purple plague (AuAl2) [Fm-3m], +1.6% biaxial strain in the (110) plane by PET-OMat-S (machine-learned potential) -> cell volume per atom 18.6 A^3/atom; vs measured: unstrained AuAl2 (Fm-3m): volume = 18.00 Å³/atom (diffraction)
CdTl2Cl4 [I4/mmm] by vdW-DF2 -> cell volume per atom 33.8 A^3/atom
hcp Mg by GGA-PBEsol -> ab-plane electron-phonon resistivity at room temperature 3.991 μΩ-cm, c-axis ρe-ph at room temperature 3.335 μΩ-cm, e-ph coupling constant 0.239, electron MFP at room temperature 26.32 nm; vs measured: resistivity = 4.5 μΩ cm (hcp, in the basal plane, 293 K), resistivity = 3.94 μΩ cm (single crystal, along c, 300 K), electron–phonon coupling constant = 0.29 (hcp, tunnelling, proximity tunnel effect)
HfSiC2 [P-4m2], +2% biaxial strain in the (001) plane by GGA-PBE -> ΔE vs. the undeformed cell 7.545 meV per atom, average in-plane normal stress (+ tensile, − compressive) 4.624 GPa
MoAg [Cmme] by GGA-PBE -> DOS within ~0.2 eV of EF 0.603 states/eV per atom, Fermi velocity averaged over the Fermi surface 5.601 10⁵ m/s
powellite (MoCaO4) by PET-OMAD-S (machine-learned potential) -> incompressibility 81 GPa; vs measured: bulk modulus = 82 GPa (high-pressure X-ray diffraction)
Be [P63/mmc], P = 1.5 GPa by PET-OMAD-S (machine-learned potential) -> cell volume per atom 7.7 A^3/atom; vs measured: Be (P63/mmc) at ambient pressure: volume = 8.11 Å³/atom (diffraction)
ZnSe [P63/mmc] by LDA -> energy difference ΔE with respect to the zincblende phase 282.9 meV per atom